| crystal | space group | case | method | remark | volume [Å³/atom] | measured |
|---|---|---|---|---|---|---|
| rhombohedral ZnSnO3 | R32, no. 155 | (0001) biaxial strain, ε = -1.2% | PBE | - | 12 | - |
| shandite-type Ni3Sn2S2 | R-3m, no. 166 | - | PET-OMat-S (machine-learned potential) | - | 17 | volume = 16.19 Å³/atom (diffraction) |
| tetragonal CsKAgInCl6 | P4/nmm, no. 129 | - | PBEsol | - | 28 | - |
| CuCoNi2Al4 | Pmmm | - | PET-OMat-S (machine-learned potential) | - | 12 | - |
| cubic InB3N4 | P-43m, no. 215 | - | r2SCAN+D4 | - | 8 | - |
| CsRb | P4/mmm | -1.2% biaxial strain in the (001) plane | PBE | doubtful | 101 | - |
| Ga2SeS | P-6m2 | -3.6% biaxial strain in the (0001) plane | r2SCAN+rVV10 | - | 22 | - |
| rhombohedral Li2NbSbO6 | R3, no. 146 | R3 site ordering, fraction of unlike pairs = 77% | SevenNet-0 (machine-learned potential) | - | 11 | - |
| orthorhombic PdNiSi2 | Pmc2_1, no. 26 | -1.6% uniaxial deformation along [100] | PBEsol | - | 13 | - |
| SrCaSTe | R3m | -2% uniaxial strain along [0001] | MACE-MPA-0 (machine-learned potential) | - | 30 | - |
| rhombohedral LiAlSn2O6 | R3, no. 146 | (0001) biaxial strain, ε = +1.2% | rigid-ion Morse (force field) | - | 11 | - |
| orthorhombic Ba2SrTi3O9 | Cmmm, no. 65 | at 10 gigapascals | PW91 | - | 12 | - |
| orthorhombic GeO2 | Ima2, no. 46 | - | revPBE+D3(BJ) | - | 19 | GeO2 (P42/mnm): volume = 9.26 Å³/atom (diffraction) |
| tetragonal TiVO4 | I-4m2, no. 119 | -0.5% uniaxial deformation along [001] | CHGNet 0.3.0 (machine-learned potential) | - | 12 | - |
| CuPt-ordered Ga2PAs | - | - | MACE-MPA-0+D3(BJ) (machine-learned potential) | - | 22 | - |
| trigonal CdZnO2 | P3m1, no. 156 | - | vdW-DF2 | - | 16 | - |
| gray As | R-3m | at 2 GPa, started as R-3m | optB88-vdW | - | 23 | As (R-3m) at ambient pressure: volume = 21.30 Å³/atom (4 K, diffraction) |
| PtIn2 | Fm-3m | - | r²SCAN | - | 22 | volume = 21.48 Å³/atom (diffraction) |
| trigonal Ga3P2Sb | P3m1, no. 156 | - | PBE | - | 24 | - |
| Li6ZnCl8 | Fm-3m | - | MACE-MPA-0 (machine-learned potential) | - | 19 | - |
| B2 VRu | - | - | PBEsol | - | 13 | volume = 13.50 Å³/atom (diffraction) |
| tetragonal BaCaRu2O6 | P4/mmm, no. 123 | at 10 gigapascals | PBEsol | - | 12 | - |
| Sr4ZrTi3O12 | Pmmm | +1% biaxial strain in the (010) plane | r²SCAN | - | 13 | - |
| tetragonal KLaTi2O6 | P4/mmm, no. 123 | - | SevenNet-0+D3(BJ) (machine-learned potential) | - | 12 | - |
| rhombohedral Ge2Sn3Si3 | R3m, no. 160 | - | PBE | - | 27 | - |
| emplectite (CuBiS2) | - | (001) biaxial strain, ε = +2.4% | PBE | - | 23 | unstrained CuBiS2 (Pnma): volume = 21.81 Å³/atom (diffraction) |
| trigonal EuCdZnP2 | P3m1, no. 156 | (11-20) biaxial strain, ε = +1.5% | PBEsol | - | 21 | - |
| tetragonal BaAl4 | I4/mmm, no. 139 | at 2 gigapascals | PBEsol | - | 22 | - |
| Mg3ZnO4 | Pm-3m | - | r²SCAN | - | 9 | - |
| orthorhombic WMoN2 | Imm2, no. 44 | - | PBE | - | 10 | - |
| orthorhombic ScNbGa2 | Pmmm, no. 47 | - | LDA | - | 16 | - |
| InN | - | -1.5% uniaxial deformation along [0001] | PBE | - | 16 | unstrained InN (P63mc): volume = 15.39 Å³/atom (diffraction) |